DFT results

According to PBE, hexagonal Ge3Si3N8 [P-6] (remark: doubtful: it includes the strain energy of another functional's geometry) has a formation energy of -0.48 eV/atom.
According to GW (G₀W₀@PBE), wurtzite MgTe [P63mc] (+4.5% biaxial strain in the (10-10) plane, other dimensions held) has a calculated band gap of 3.14 eV. When unstrained MgTe (β, wurtzite, P63mc) is measured, the band gap is 3.49 eV (direct).
At the mBJ level, GeSiO4 [P21/c] (+1% uniaxial strain along [100]) shows a calculated smallest direct gap of 4.465 eV.
At the PBEsol level, rhombohedral ferric oxide [R-3c] ((0001)-plane biaxial strain: -1%) shows a volume of 8.5 Å³/atom. Measurements on unstrained Fe2O3 (R-3c) find a volume of 10.06 Å³/atom (diffraction).
At the PBEsol level, a sheet of GaAlTe2 (-1.6% biaxial strain in its plane) shows a mean distance to the nearest neighbour of 2.562 Å, a height between the outermost atoms of 5.107 Å, a shortest distance from Al to its first shell of neighbours of 2.474 Å and a longest distance from Al to its first shell of neighbours of 2.650 Å.
At the PET-OMAD-S (machine-learned potential) level, trigonal Zr2CN [P3m1] shows a volume of 12.3 Å³/atom.
According to PBE, tetragonal SnTiS4 [P-4m2] (with the lattice vectors of HfSnS4) has a calculated band gap of 0.00 eV.
At the r2SCAN level, tetragonal Al2SbAs [P-4m2] shows a mean electron effective mass of 0.18 m_e.
At the PBE+D3(BJ) level, WMo3S8 [Imm2] (+2.4% biaxial strain in the (010) plane) shows a lattice constant a of 3.226 Å, a lattice constant b of 23.97 Å, a lattice constant c of 5.588 Å, a density of 5.595 g/cm³, a mean distance to the nearest neighbour of 2.417 Å and a shortest distance from S to its first shell of neighbours of 2.413 Å.
According to PBE+U, hexagonal NiNaAs3O9 [P-6c2] has a lattice constant a of 6.864 Å and a lattice constant c of 10.24 Å.
According to GFN1-xTB (tight binding), tetragonal TiSi3C4 [P-4m2] (+2.4% strain applied along the [001] axis) has an energy relative to the unstrained cell of 3.618 meV/atom and a uniaxial stress, positive in tension of 4.321 GPa.
At the revTPSS level, orthorhombic NbTaAsP [Pmm2] ((001)-plane biaxial strain: +1.5%) (remark: doubtful) shows a density of states within about 0.2 eV of the Fermi level of 0.100 states/eV per atom.